[TASK] antifluorite rubidium monoxide: calculated smallest direct gap = 4.484 eV
[SCAN+rVV10] Ca2RuN2 (space group I4/mmm, tetragonal) (remark: doubtful): DOS within ~0.2 eV of EF = 0.407 states/eV per atom
[DFT (PBEsol)] Lu2YAlO6 (space group R-3, rhombohedral), on the lattice of La2YAlO6 (remark: without LO-TO splitting): highest optical phonon frequency at Γ = 598 cm-1
[r2SCAN+SOC] Ga4P3N (space group Pm-3m): formation energy per atom = 0.21 eV atom⁻¹
[DFT (PBEsol)] ordered Ga0.2Al0.8N (space group Immm, orthorhombic), +1.5% uniaxial strain along [010]: lowest ω_opt(Γ) (< 0 if imaginary) = 171.8 cm-1, mean κ_lat (T = 300 K) = 25.48 W m-1 K-1, isotropic average of the lattice thermal conductivity tensor at room temperature in the absence of isotopic disorder = 25.60 W m-1 K-1
[PET-MAD-S 1.6 (machine-learned potential)] MgCd5S4Te2 (space group P1): bulk elastic modulus = 51 GPa
[PET-OMat-S (machine-learned potential)] orthorhombic osmium diboride (space group Pmmn, orthorhombic), +2% biaxial strain in the (001) plane, other dimensions held: strain energy per atom = 14.58 meV/atom, avg. in-plane stress (+ = tension) = 11.93 GPa
[r2SCAN meta-GGA] In2AlAs3 (space group P-3m1): formation energy per atom = -0.18 eV atom⁻¹
[DD-r2SCANH] chalcopyrite silver thiogallate, -4.5% biaxial strain in the (001) plane, other dimensions held: calculated electronic band gap = 2.89 eV [observed: unstrained AgGaS2 (chalcopyrite, I-42d): band gap = 2.69 eV (300 K, direct)]
[r2SCAN meta-GGA] Al7P5Sb2 (space group R3m, rhombohedral) (remark: without LO-TO splitting): highest optical phonon frequency at Γ = 472 cm-1
[M08-SO] InAlP2 (space group P3m1), -2.25% uniaxial strain along [0001]: calculated smallest direct gap = 4.305 eV [observed: In0.5Al0.5P (zincblende random alloy, F-43m): smallest direct gap = 2.6 eV (film, low-temperature optical absorption)]
[r2SCAN meta-GGA] Ca2Au2CoNiP4 (space group C222, orthorhombic): DOS within ~0.2 eV of EF = 0.293 states/eV per atom, spin polarisation in the vicinity of the Fermi level = -25.39 %
[HSE06 hybrid DFT] TaW3Mo4 (space group Pmmm, orthorhombic), -1.5% biaxial strain in the (100) plane: calculated electronic band gap = 0.00 eV
[LAK] MgY2Cu (space group P4/mmm, tetragonal), on the lattice of MgY2Ag: DOS within ~0.2 eV of EF = 0.836 states/eV per atom, mean Fermi speed = 3.906 10⁵ m/s
[GFN1-xTB (tight binding)] laitakarite (Bi4Se3), -4.5% uniaxial strain along [1-100], other dimensions held: lowest ω_opt(Γ) (< 0 if imaginary) = 29.43 cm-1
[DFT (PBEsol)] TaNb2N3 (space group P-62c, hexagonal): formation energy per atom = -1.34 eV atom⁻¹